Q: What does r2SCAN meta-GGA give for RhPS in Pca21?
A: The rigidity modulus is 113 GPa and the Young's modulus (Y) is 278 GPa.

Q: What does G0W0@HSE06 with spin-orbit coupling give for Bi2GeSb2Te4 in P-3m1 (start: HSE06)?
A: The energy margin of the class assignment at the G0W0 level is 0.26 eV, the signed inversion gap at the G0W0 level (negative when bands are inverted) is -0.38 eV and the lasting inversion energy from one-shot GW is -0.26 eV.

Q: What does r2SCAN meta-GGA give for MnCoGe2 in P21?
A: The cell volume per atom is 13.0 Å³/atom.

Task: estimate the r2SCAN+rVV10 result for MgFe3Cu2Al4 in P4/mmm (non-spin-polarized).
Answer: density 5.73 g/cc, cohesive energy E_c 4.12 eV per atom and Fermi-level density of states 0.903 per eV per atom

Task: estimate the r2SCAN+U+rVV10 result for AuCrF7 in P-1.
Answer: cell volume per atom 12.9 Å³/atom

Q: What does r2SCAN meta-GGA give for PdAu in I41/amd?
A: The bulk modulus is 169 GPa.

Task: estimate the PBEsol+DMFT at 600 K with a fixed double counting, paramagnetic result for TiNb5C4 in C2/m.
Answer: DMFT bandgap E_g in the PM phase 0.0 eV, DMFT mass enhancement 1/Z 1.10, DMFT Sommerfeld coefficient per mole of formula units 12.2 mJ/(mol K²), largest DMFT instantaneous on-site magnetic moment (z component) 1.69 μ_B and largest long-lived local moment along one axis in paramagnetic DMFT 0.10 μ_B

Task: estimate the r2SCAN meta-GGA result for YMn2Co3 in P6/mmm.
Answer: bulk modulus 121 GPa

Q: What does r2SCAN meta-GGA give for Sc4N in R-3m?
A: The cell volume per atom is 19.4 Å³/atom.

Q: What does r2SCAN meta-GGA give for Fe32AsS31 in P4mm?
A: The density is 3.79 g/cc, the energy relative to competing phases is 10 meV/atom and the cohesive energy E_c is 4.33 eV per atom.

Task: estimate the HSE06+D3 result for ScSn2SbS6 in Pc.
Answer: formation energy per atom -0.89 eV per atom

Q: What does r2SCAN meta-GGA give for PdSnF6 in R-3?
A: The density is 4.99 g/cc, the energy relative to competing phases is -58 meV/atom and the cohesive energy E_c is 3.77 eV per atom.

Task: estimate the r2SCAN meta-GGA result for Nb2Fe in P42/mnm.
Answer: formation energy per atom 0.01 eV per atom

Q: What does r2SCAN+DMFT at 600 K with a fixed double counting give for Ti7Mn8Ga in Pm-3m (double counting: fixed, bands: r2scan, kelvin: 600)?
A: The share of the density of states projected onto magnetic ions at the poorer gap edge in dynamical mean-field theory (0 if there is no gap or a wide band sets it) is 0.00 %.

Task: estimate the r2SCAN meta-GGA result for scandium sesquioxide in Ibam (non-spin-polarized).
Answer: calculated electronic band gap 4.10 eV
In the lab, Sc2O3 (Ia-3) shows a band gap of 5.7 eV.

Task: estimate the r2SCAN+U result for BaTi2O4 in P21/m.
Answer: density 4.86 g/cc and energy relative to competing phases 25 meV/atom

Task: estimate the r2SCAN meta-GGA result for SrW5Si3 in Pmma.
Answer: formation energy per atom -0.16 eV per atom

Task: estimate the r2SCAN meta-GGA result for MgFeGa in C2/m (remark: the magnetic order is undecided).
Answer: net magnetization 0.00 μB per atom

Q: What does r2SCAN meta-GGA give for In2TaO5 in I4/m?
A: The formation energy per atom is -2.24 eV per atom.

Task: estimate the r2SCAN meta-GGA result for the (112) surface of Li8Zn2Ni6O15 in I4/mmm.
Answer: E_surf 1.48 J/m²

Task: estimate the r2SCAN meta-GGA result for K8Os3Nb5O24 in I4/mmm.
Answer: rigidity modulus 125 GPa and Young's modulus (Y) 312 GPa

Task: estimate the r2SCAN meta-GGA result for W2Ge in P-1.
Answer: density 13.47 g/cc, energy relative to competing phases 126 meV/atom, cohesive energy E_c 6.48 eV per atom and Fermi-level density of states 0.27 per eV per atom

Task: estimate the r2SCAN meta-GGA result for titanium(III) borate in C2/c.
Answer: density 3.77 g/cc, energy relative to competing phases 26 meV/atom and cohesive energy E_c 6.74 eV per atom

Task: estimate the r2SCAN meta-GGA result for Zr3PbC2 in P63/mmc (no spin).
Answer: bulk modulus 148 GPa

Task: estimate the r2SCAN meta-GGA result for BiGaO3 in Pnma.
Answer: rigidity modulus 79 GPa and Young's modulus (Y) 207 GPa

Q: What does DFT (HSE06) give for Mo2O3 in R-3c?
A: The HSE06 band gap before the G0W0 quasiparticle correction is 2.80 eV.

Q: What does the learned potential PET-MAD, at its own relaxed structure and not DFT's give for calcium metagermanate in R-3?
A: The equilibrium volume predicted by a machine-learned interatomic potential is 14.20 Å³/atom, the formation energy ΔE_f with structures relaxed and evaluated by a machine-learned interatomic potential is -2.494 eV per atom and the MLIP energy above competing phases (MLIP-relaxed structures) is 46 meV/atom.
In experiments on CaGeO3 (P-1), the formation enthalpy is -1280 kJ/mol, or -2.66 eV/atom (298 K, thermochemical tables). In experiments on CaGeO3 (Pnma), the volume is 10.32 Å³/atom (diffraction).

Task: estimate the r2SCAN meta-GGA result for Mg3CrN4 in Pmn21.
Answer: bulk modulus 135 GPa

Q: What does HSEsol give for Rb2PuCl6 in Fm-3m?
A: The formation energy per atom is -2.12 eV per atom.

Task: estimate the r2SCAN meta-GGA result for a calcite-type scandium orthoborate(10-17) slab.
Answer: E_surf 1.21 J/m²

Q: What does HSE06 hybrid DFT give for BeB2C2 in Cc?
A: The calculated minimum direct band gap is 2.30 eV.

Task: estimate the HSE06 hybrid DFT result for Cs2PbCdO4 in I-4.
Answer: calculated minimum direct band gap 2.33 eV and calculated band gap including spin-orbit coupling 2.34 eV